Simulation summary

crystal  space group  case  measured  functional  remark  result
hcp cobalt metal  -  -  ordered moment = 1.71 μB (powder, for Co), saturation magnetisation = 1.759 T (hexagonal)  r²SCAN  -  largest atomic moment 1.89 μB; magnetisation 1.92 T; size of the spin polarisation at Fermi level 68 %; lead of parallel spins over the best other order 140.8 meV per magnetic atom
Cs2Se2  No. 55  gap: HSE06, wavelength: 480, thickness: 500  -  r2SCAN+rVV10  -  theoretical Kane energy of the transition across the least direct gap 0.00 eV
Cs3ReO5  Cmcm  -  -  r2SCAN+rVV10  -  bulk modulus 36 GPa
Ca3AlP3  No. 62  -  -  HSE06  -  theoretical band gap 1.5 eV
NbVW2  Immm  -  -  r²SCAN  -  net moment 0.0 μB/atom
CsLiFe2O4  No. 4  -  -  r²SCAN  -  density 4.15 g/cm³; energy above competing phases 68 meV/atom; cohesive energy 4.65 eV/atom
Ti2Nb2S7  No. 156  -  -  r²SCAN  the magnetic order is undecided  net moment 0.3 μB/atom
BaRe2Ir4P2  P4/mmm  -  -  r²SCAN  -  net moment 0.0 μB/atom
BiCdSe2Br  Pnma  -  -  r2SCAN+rVV10  -  energy of formation -0.7 eV/atom
TlAlF4·H2O  No. 2  -  -  r²SCAN  -  energy of formation -2.5 eV/atom
KHCO3 (potassium acid carbonate)  No. 2  -  -  r2SCAN+rVV10  -  density 2.28 g/cm³; energy above competing phases -61 meV/atom; cohesive energy 4.92 eV/atom
CoF2 (cobaltous fluoride)  No. 205  start: HSE06  -  spin-polarised G0W0@HSE06  -  margin from the conduction edge up to the lowest empty d level by G0W0 from HSE06 0.00 eV
LiCr2O4  No. 12  -  -  PBE+U  the magnetic order is undecided  largest atomic moment 2.21 μB; magnetisation 0.80 T; size of the spin polarisation at Fermi level 100 %; lead of parallel spins over the best other order 3 meV per magnetic atom
KLi2Ag3S3  No. 182  -  -  r2SCAN+rVV10  -  energy of formation -0.8 eV/atom
CsLaZnTe3  Cmcm  -  -  PBE  -  net moment 0.0 μB/atom
Mg2Ru3TaO12  No. 109  -  -  r²SCAN  -  energy of formation -1.9 eV/atom
CaMn2N3  No. 151  -  -  r²SCAN  -  energy of formation -0.7 eV/atom
Mn4Ni3Cu3Si2  No. 12  -  -  r²SCAN  -  volume 12 Å³/atom
LiCaAs  No. 62  -  -  HSE06  -  theoretical band gap 1.8 eV
Sm2Au9In3  No. 115  -  -  r²SCAN  -  energy of formation -0.5 eV/atom
TiNiCu  No. 107  -  -  PBE  -  net moment 0.0 μB/atom
NaCrTiO4  No. 11  -  -  r²SCAN  -  net moment 0.0 μB/atom
Li2MgZr2Cd  P3m1  -  -  r²SCAN  -  volume 22 Å³/atom
NaCuS  No. 194  -  -  HSE06  -  volume 18 Å³/atom
Fe2AlMoO6  No. 1  -  -  r2SCAN+U  -  net moment 0.7 μB/atom
MgSnSeBr2  Cmcm  -  -  r2SCAN+rVV10  -  volume 27 Å³/atom
BaLaMgRuO6  F-43m  -  -  r²SCAN  -  volume 13 Å³/atom
KTcO(PO4)  Fdd2  -  -  r²SCAN  -  density 3.38 g/cm³; energy above competing phases 57 meV/atom; cohesive energy 5.23 eV/atom
PmBiO3  No. 5  -  -  r²SCAN  4f levels left out  theoretical band gap 1.9 eV
Cs2Cr2HCl5  No. 9  -  -  r2SCAN+U+rVV10  -  volume 26 Å³/atom
U2ReIr  No. 25  -  -  r²SCAN  -  net moment 0.0 μB/atom
CsAl3F10  No. 12  -  -  r2SCAN+rVV10  -  density 3.74 g/cm³; cohesive energy 5.29 eV/atom